Computed values

According to MACE-MPA-0+D3(BJ) (machine-learned potential), NaKH2S2 (space group Pm, no. 6) (remark: doubtful: it relaxed to a cell whose proportions differ from the given one's by over 8%; without LO-TO splitting) has a highest Γ-point phonon frequency of 2660 cm⁻¹.
At the PBEsol level, stannite HgCu2GeS4 ((001) in-plane biaxial strain of +0.75%) (remark: without LO-TO splitting) shows a highest Γ-point phonon frequency of 364 cm⁻¹.
At the PET-OMat-S (machine-learned potential) level, ordered Ga0.75Al0.25 (space group I4/mmm, no. 139) (remark: without LO-TO splitting) shows a highest Γ-point phonon frequency of 175 cm⁻¹.
As measured, NiSi (Pnma) has a highest zone-centre phonon of 398 cm⁻¹ (film, Raman scattering at room temperature). At the SevenNet-0 (machine-learned potential) level, B2 NiSi (space group Pm-3m) (remark: without LO-TO splitting) shows a highest Γ-point phonon frequency of 272 cm⁻¹.
Experiment gives BaS (Fm-3m) a highest zone-centre phonon of 150 cm⁻¹ (infrared reflection TO mode). At the PBE level, B1 barium monosulfide (remark: without LO-TO splitting) shows a highest Γ-point phonon frequency of 137 cm⁻¹.
At the PET-OMAD-S (machine-learned potential) level, AlInPAs (space group P3m1, no. 156) ((0001) in-plane biaxial strain of -2.4%) (remark: without LO-TO splitting) shows a highest Γ-point phonon frequency of 405 cm⁻¹.
At the SevenNet-0 (machine-learned potential) level, VAlCs4P4 (space group I222, no. 23) (remark: without LO-TO splitting) shows a highest Γ-point phonon frequency of 428 cm⁻¹.
At the PBE+D3 level, ordered In0.5Ga0.5S (space group P-6m2, no. 187) (remark: without LO-TO splitting) shows a highest Γ-point phonon frequency of 352 cm⁻¹.
Experiment gives unstrained C (diamond, Fd-3m) a highest zone-centre phonon of 1332 cm⁻¹ (single crystal, Raman). At the PBEsol level, diamond (carbon) ((111) in-plane biaxial strain of +0.5%) (remark: without LO-TO splitting) shows a highest Γ-point phonon frequency of 1304 cm⁻¹.
At the PET-MAD-S 1.6 (machine-learned potential) level, Pb2SnS3 (space group Immm, no. 71) ((001) in-plane biaxial strain of +3%) (remark: without LO-TO splitting) shows a highest Γ-point phonon frequency of 205 cm⁻¹.
In the lab, unstrained ZnS (F-43m) shows a highest zone-centre phonon of 276.9 cm⁻¹ (inelastic neutron scattering at room temperature). At the PBE level, zincblende zinc monosulfide (space group F-43m, no. 216) (+4.5% [110]/[001] shear strain) (remark: without LO-TO splitting) shows a highest Γ-point phonon frequency of 270 cm⁻¹.
Experimentally, SiC (3C (zinc blende), F-43m) has a highest zone-centre phonon of 797.5 cm⁻¹ (292 K, FTIR reflectance). According to PBEsol, 4H-carborundum (remark: without LO-TO splitting) has a highest Γ-point phonon frequency of 908 cm⁻¹.
In the lab, unstrained CoSi (P213) shows a highest zone-centre phonon of 420 cm⁻¹ (single crystal, infrared reflectivity). According to GFN1-xTB (tight binding), epsilon-cobalt monosilicide ((001) in-plane biaxial strain of -3%) (remark: without LO-TO splitting) has a highest Γ-point phonon frequency of 471 cm⁻¹.
According to MACE-MPA-0 (machine-learned potential), ordered Sn0.5Si0.5O2 (space group Pnc2, no. 30) (remark: without LO-TO splitting) has a highest Γ-point phonon frequency of 789 cm⁻¹.
At the PBE level, TlRbF4 (space group P4/mbm, no. 127) (remark: without LO-TO splitting) shows a highest Γ-point phonon frequency of 482 cm⁻¹.
At the PBEsol level, disilver sulfide (space group Cmcm, no. 63) ((100) in-plane biaxial strain of -1.2%) (remark: without LO-TO splitting) shows a highest Γ-point phonon frequency of 288 cm⁻¹.
According to PET-OMat-S (machine-learned potential), Al3SnTiZr3 (space group Pm, no. 6) (remark: without LO-TO splitting) has a highest Γ-point phonon frequency of 310 cm⁻¹.
At the MACE-MPA-0 (machine-learned potential) level, ordered Mg0.75Cd0.25O (space group C2/m, no. 12) (remark: without LO-TO splitting) shows a highest Γ-point phonon frequency of 528 cm⁻¹.
According to PBE, Ga2BeO4 (space group P21/m, no. 11) (remark: without LO-TO splitting) has a highest Γ-point phonon frequency of 815 cm⁻¹.
According to MACE-MPA-0 (machine-learned potential), IrCoAl2 (space group P4/mmm) (remark: without LO-TO splitting) has a highest Γ-point phonon frequency of 388 cm⁻¹.
According to GFN1-xTB (tight binding), GeSi3C3Sn (space group Pmm2, no. 25) (remark: without LO-TO splitting) has a highest Γ-point phonon frequency of 767 cm⁻¹.
As measured, unstrained InSe (P-6m2) has a highest zone-centre phonon of 226 cm⁻¹ (Raman scattering). According to PET-OMAD-S+D3(BJ) (machine-learned potential), ε-InSe (space group P-6m2) (-1.6% biaxial strain in the (0001) plane) (remark: without LO-TO splitting) has a highest Γ-point phonon frequency of 237 cm⁻¹.
At the LDA level, CaF2-type nickel disilicide (uniaxial strain ∥ [111]: +1%) (remark: without LO-TO splitting) shows a highest Γ-point phonon frequency of 343 cm⁻¹.
According to SevenNet-0 (machine-learned potential), HfZrPb2O6 (space group P4/mmm, no. 123) (remark: without LO-TO splitting) has a highest Γ-point phonon frequency of 785 cm⁻¹.
According to MACE-MPA-0 (machine-learned potential), CuCaOSe (space group Cmcm, no. 63) (remark: doubtful: it relaxed to a cell whose proportions differ from the given one's by over 8%; without LO-TO splitting) has a highest Γ-point phonon frequency of 471 cm⁻¹.
According to PBEsol, ordered ZnS0.75Te0.25 (space group P3m1, no. 156) (remark: without LO-TO splitting) has a highest Γ-point phonon frequency of 334 cm⁻¹.
When KNbO3 (R3m) at ambient pressure is measured, the highest zone-centre phonon is 600 cm⁻¹ (A1(TO) frequency). According to PW91, rhombohedral perovskite potassium metaniobate (P = 6 GPa) (remark: without LO-TO splitting) has a highest Γ-point phonon frequency of 568 cm⁻¹.
According to PBEsol+D3(BJ), ordered GaP0.5Sb0.5 (space group P-4m2, no. 115) (remark: without LO-TO splitting) has a highest Γ-point phonon frequency of 341 cm⁻¹.
According to PET-OMat-S (machine-learned potential), Ba2PTaS6 (space group R-3, no. 148) (remark: without LO-TO splitting) has a highest Γ-point phonon frequency of 377 cm⁻¹.
At the PBE level, Cd2MgSTe2 (space group Imm2, no. 44) ((100) in-plane biaxial strain of +1%) (remark: without LO-TO splitting) shows a highest Γ-point phonon frequency of 287 cm⁻¹.
According to MACE-MPA-0 (machine-learned potential), InGaAsSb (space group R3m) (+3.6% biaxial strain in the (0001) plane, other dimensions held) (remark: without LO-TO splitting) has a highest Γ-point phonon frequency of 190 cm⁻¹.
According to GFN1-xTB (tight binding), NiRu7 (space group P4/mmm, no. 123) (remark: doubtful: it relaxed to a cell whose proportions differ from the given one's by over 8%; without LO-TO splitting) has a highest Γ-point phonon frequency of 122 cm⁻¹.